Simulation summary

When CaO₂ (calcium dioxide) (Pna2₁, no. 33) is calculated with PBEsol, the mean κ_lat (T = 300 K) is 7.153 W/(m·K) and the mean κ_lat of the monoisotopic crystal at T = 300 K is 7.206 W/(m·K).

We ran PET-MAD-S 1.6 (machine-learned potential) on Mg2CdO3 (P-3m1) (+1.6% biaxial strain in the (10-10) plane) and found that its mean κ_lat (T = 300 K) is 7.639 W/(m·K), its lattice thermal conductivity κ_⊥ (normal to c) at 300 K is 8.381 W/(m·K), its lattice thermal conductivity parallel to c (300 K) is 6.155 W/(m·K) and its mean κ_lat of the monoisotopic crystal at T = 300 K is 7.815 W/(m·K).

When ZrSnO₄ (I4̄m2, no. 119) is calculated with PET-OMAD-S (machine-learned potential), the mean κ_lat (T = 300 K) is 15.73 W/(m·K), the lattice thermal conductivity κ_⊥ (normal to c) at 300 K is 19.05 W/(m·K), the lattice thermal conductivity parallel to c (300 K) is 9.082 W/(m·K) and the mean κ_lat of the monoisotopic crystal at T = 300 K is 15.95 W/(m·K).

We ran PET-MAD-S 1.6+D3(BJ) (machine-learned potential) on ScAl2N3 (P3m1) (at 8 GPa) and found that its mean κ_lat (T = 300 K) is 93.80 W/(m·K), its lattice thermal conductivity κ_⊥ (normal to c) at 300 K is 118.8 W/(m·K), its lattice thermal conductivity parallel to c (300 K) is 43.73 W/(m·K) and its mean κ_lat of the monoisotopic crystal at T = 300 K is 93.88 W/(m·K).

We ran PET-OMAD-S+D3(BJ) (machine-learned potential) on indium(III) antimonide-I (2 GPa) and found that its mean κ_lat (T = 300 K) is 11.18 W/(m·K) and its mean κ_lat of the monoisotopic crystal at T = 300 K is 11.24 W/(m·K). Experimentally, InSb (F-43m) has a thermal conductivity of 18 W/(m K) (1e+17 carriers per cm³, 273 K, n-type).

We ran PBEsol on MgCdHg2Te4 (I-42m) (remark: doubtful: two programs disagree under PBEsol) and found that its mean κ_lat (T = 300 K) is 1.295 W/(m·K), its lattice thermal conductivity κ_⊥ (normal to c) at 300 K is 1.394 W/(m·K), its lattice thermal conductivity parallel to c (300 K) is 1.099 W/(m·K) and its mean κ_lat of the monoisotopic crystal at T = 300 K is 1.301 W/(m·K).

We ran PET-OMat-S (machine-learned potential) on ordered InP₀.₂₅As₀.₇₅ (P4̄m2, no. 115) and found that its mean κ_lat (T = 300 K) is 20.94 W/(m·K), its lattice thermal conductivity κ_⊥ (normal to c) at 300 K is 21.79 W/(m·K), its lattice thermal conductivity parallel to c (300 K) is 19.25 W/(m·K) and its mean κ_lat of the monoisotopic crystal at T = 300 K is 20.97 W/(m·K).

When CdZn3S2Te2 (R3m) is calculated with PBEsol (remark: doubtful), the mean κ_lat (T = 300 K) is 2.154 W/(m·K) and the lattice thermal conductivity parallel to c (300 K) is 1.181 W/(m·K).

We ran r2SCAN on B₄AsP₃ (P4̄3m, no. 215) and found that its mean κ_lat (T = 300 K) is 344.0 W/(m·K) and its mean κ_lat of the monoisotopic crystal at T = 300 K is 364.4 W/(m·K).

When Al₃P₂As (I4̄m2, no. 119) ((110) plane strained biaxially by +1%) is calculated with PET-OMat-S (machine-learned potential), the mean κ_lat (T = 300 K) is 42.35 W/(m·K), the lattice thermal conductivity κ_⊥ (normal to c) at 300 K is 48.20 W/(m·K), the lattice thermal conductivity parallel to c (300 K) is 30.64 W/(m·K) and the mean κ_lat of the monoisotopic crystal at T = 300 K is 42.35 W/(m·K).

When normal spinel dimagnesium titanate is calculated with PET-OMAD-S (machine-learned potential), the mean κ_lat (T = 300 K) is 27.47 W/(m·K) and the mean κ_lat of the monoisotopic crystal at T = 300 K is 28.11 W/(m·K).

We ran PET-OMAD-S+D3(BJ) (machine-learned potential) on CdI2-type tin(IV) selenide (remark: doubtful: it relaxed to a cell whose proportions differ from the given one's by over 8%) and found that its mean κ_lat (T = 300 K) is 5.989 W/(m·K), its lattice thermal conductivity κ_⊥ (normal to c) at 300 K is 7.803 W/(m·K), its lattice thermal conductivity parallel to c (300 K) is 2.363 W/(m·K) and its mean κ_lat of the monoisotopic crystal at T = 300 K is 6.177 W/(m·K). Experiment gives it a thermal conductivity of 0.9 W/(m K) (single crystal, along c, 300 K, laser flash) and a thermal conductivity of 6.9 W/(m K) (single crystal, in the basal plane, 300 K, laser flash).

When ordered Sc₀.₅In₀.₅N (Pmmn, no. 59) (4 GPa) is calculated with PET-OMAD-S (machine-learned potential), the mean κ_lat (T = 300 K) is 12.42 W/(m·K) and the mean κ_lat of the monoisotopic crystal at T = 300 K is 12.43 W/(m·K).

We ran r2SCAN+D3(BJ) on 1T-HfSe2 (P-3m1) and found that its mean κ_lat (T = 300 K) is 8.462 W/(m·K), its lattice thermal conductivity κ_⊥ (normal to c) at 300 K is 11.73 W/(m·K) and its mean κ_lat of the monoisotopic crystal at T = 300 K is 8.553 W/(m·K).

When zinc-blende aluminium phosphide (F4̄3m, no. 216) is calculated with r2SCAN, the mean κ_lat (T = 300 K) is 105.9 W/(m·K) and the mean κ_lat of the monoisotopic crystal at T = 300 K is 105.9 W/(m·K). In the lab, AlP (F-43m) shows a thermal conductivity of 0.9 W/(cm K) (zincblende).

We ran PBEsol on CaCd2Sb2 (P-3m1) (at 8 GPa) (remark: doubtful) and found that its mean κ_lat (T = 300 K) is 2.332 W/(m·K), its lattice thermal conductivity κ_⊥ (normal to c) at 300 K is 2.335 W/(m·K), its lattice thermal conductivity parallel to c (300 K) is 2.327 W/(m·K) and its mean κ_lat of the monoisotopic crystal at T = 300 K is 2.345 W/(m·K). When CaCd2Sb2 (P-3m1) at ambient pressure is measured, the thermal conductivity is 1.06 W/(m K) (295 K, less the electrons' part, measured total less a negligible Wiedemann-Franz part).

We ran PBEsol on CdHg₂Se₃ (P3m1, no. 156) (remark: doubtful: two programs disagree under PBEsol) and found that its mean κ_lat (T = 300 K) is 1.384 W/(m·K), its lattice thermal conductivity κ_⊥ (normal to c) at 300 K is 1.406 W/(m·K), its lattice thermal conductivity parallel to c (300 K) is 1.340 W/(m·K) and its mean κ_lat of the monoisotopic crystal at T = 300 K is 1.391 W/(m·K).

When Al2CO (R-3m) (at 3 GPa) is calculated with PET-OMAD-S+D3(BJ) (machine-learned potential), the mean κ_lat (T = 300 K) is 22.34 W/(m·K), the lattice thermal conductivity κ_⊥ (normal to c) at 300 K is 24.02 W/(m·K), the lattice thermal conductivity parallel to c (300 K) is 18.95 W/(m·K) and the mean κ_lat of the monoisotopic crystal at T = 300 K is 22.36 W/(m·K).

When MgZn₂O₃ (Imm2, no. 44) is calculated with PET-OMAD-S (machine-learned potential), the mean κ_lat (T = 300 K) is 30.74 W/(m·K) and the mean κ_lat of the monoisotopic crystal at T = 300 K is 33.10 W/(m·K).

We ran PET-OMat-S (machine-learned potential) on BeZnS2 (P-4m2) (+1.5% uniaxial strain along [001]) and found that its mean κ_lat (T = 300 K) is 23.95 W/(m·K), its lattice thermal conductivity κ_⊥ (normal to c) at 300 K is 27.08 W/(m·K), its lattice thermal conductivity parallel to c (300 K) is 17.68 W/(m·K) and its mean κ_lat of the monoisotopic crystal at T = 300 K is 26.11 W/(m·K).

When wurtzite zinc telluride (under uniaxial strain of -1.5% in the [112̄0] direction) is calculated with r2SCAN (remark: doubtful: the differences between the cells may be largely numerical noise or rounding), the mean κ_lat (T = 300 K) is 17.08 W/(m·K), the lattice thermal conductivity κ_⊥ (normal to c) at 300 K is 17.43 W/(m·K), the lattice thermal conductivity parallel to c (300 K) is 16.37 W/(m·K) and the mean κ_lat of the monoisotopic crystal at T = 300 K is 17.72 W/(m·K). In the lab, unstrained ZnTe (F-43m) shows a thermal conductivity of 0.18 W/(cm K), or 18 W/(m K) (300 K, lattice part). In the lab, unstrained ZnTe (cubic, F-43m) shows a thermal conductivity of 0.18 W/(cm K) (300 K).

When 2H-tungsten disulphide (P6₃/mmc, no. 194) (6 GPa) is calculated with PET-OMat-S+D3(BJ) (machine-learned potential), the mean κ_lat (T = 300 K) is 134.4 W/(m·K), the lattice thermal conductivity κ_⊥ (normal to c) at 300 K is 195.5 W/(m·K), the lattice thermal conductivity parallel to c (300 K) is 12.37 W/(m·K) and the mean κ_lat of the monoisotopic crystal at T = 300 K is 192.3 W/(m·K). When WS2 (P63/mmc) at ambient pressure is measured, the thermal conductivity is 53 W/(m K) (bilayer), the thermal conductivity is 124 W/(m K) (in the basal plane, 295 K) and the thermal conductivity is 2.9 W/(m K) (along c, 295 K, frequency-domain thermoreflectance).

We ran r2SCAN on MgLu2O4 (Fd-3m) (remark: doubtful) and found that its mean κ_lat (T = 300 K) is 14.69 W/(m·K) and its mean κ_lat of the monoisotopic crystal at T = 300 K is 14.71 W/(m·K).

When WSeS (tungsten sulfide selenide) (P6̄m2, no. 187) (2:2 superlattice) is calculated with r2SCAN+D3(BJ), the mean κ_lat (T = 300 K) is 72.16 W/(m·K), the lattice thermal conductivity κ_⊥ (normal to c) at 300 K is 107.3 W/(m·K) and the mean κ_lat of the monoisotopic crystal at T = 300 K is 88.14 W/(m·K).